{"compound": "VSe", "space_group": "P63/mmc", "system": "+2% uniaxial strain along [0001]", "method": "GGA-PBEsol", "remark": "not the ground state; without LO-TO splitting", "maximum zone-center phonon frequency (no LO-TO splitting) [cm^-1]": 252}
{"compound": "AlNbPt2", "space_group": "P4/mmm, no. 123", "method": "PET-OMAD-S (machine-learned potential)", "lowest zone-centre optic mode frequency (negative when imaginary) [cm^-1]": 80.24}
{"compound": "Cu2HgSnS3Te", "space_group": "Cm, no. 8", "method": "r2SCAN meta-GGA", "mean atomic volume [Å^3/atom]": 23}
{"compound": "BaPdCuGa", "space_group": "R3m, no. 160", "method": "MS1", "density of states within about 0.2 eV of the Fermi energy [states/eV per atom]": 0.571, "average Fermi velocity [10⁵ m/s]": 5.312}
{"compound": "ZrNb3C3", "space_group": "R3m", "method": "MS0", "formation energy [eV per atom]": -0.5}
{"compound": "BaSrCaFeO5", "space_group": "Imm2, no. 44", "method": "GGA-PBEsol", "remark": "doubtful", "mean atomic volume [Å^3/atom]": 14}
{"compound": "L12 YAl3", "method": "HSE06 hybrid DFT", "remark": "doubtful: it includes the strain energy of another functional's geometry", "total-energy difference E − E_P63/mmc [meV per atom]": 18.10}
{"compound": "CsRb5Cl2Br4", "space_group": "C2/m, no. 12", "method": "HSE06 hybrid DFT", "formation energy [eV per atom]": -2.0}
{"compound": "Hf3In3Al2", "space_group": "P-62m, no. 189", "method": "SevenNet-l3i5 (machine-learned potential)", "remark": "doubtful: it relaxed to a cell whose proportions differ from the given one's by over 8%", "arithmetic mean of the Voigt and Reuss shear moduli [GPa]": 23.87, "E_Hill [GPa]": 65.88, "elastic stiffness constant C11 [GPa]": 120.1, "elastic stiffness constant C12 [GPa]": 64.51, "elastic stiffness constant C13 [GPa]": 88.56, "elastic stiffness constant C33 [GPa]": 100.2}
{"compound": "MgZn2S3", "space_group": "P-4m2, no. 115", "method": "PET-OMAD-S (machine-learned potential)", "average lattice thermal conductivity at 300 K [W m⁻¹ K⁻¹]": 15.18, "κL (⊥ c, 300 K) [W m⁻¹ K⁻¹]": 17.09, "lattice thermal conductivity in the c direction at 300 K [W m⁻¹ K⁻¹]": 11.36, "isotropic average of the lattice thermal conductivity tensor at 300 K in the absence of isotopic disorder [W m⁻¹ K⁻¹]": 16.02}
{"compound": "stannite Cu2CdGeSe4", "space_group": "I-42m", "method": "PBE0", "theoretical minimum direct energy gap [eV]": 1.469, "observed": "band gap = 1.29 eV (300 K)"}
{"compound": "NaLiSO4", "space_group": "I-4, no. 82", "method": "HSE06 hybrid DFT", "theoretical minimum direct energy gap [eV]": 7.556}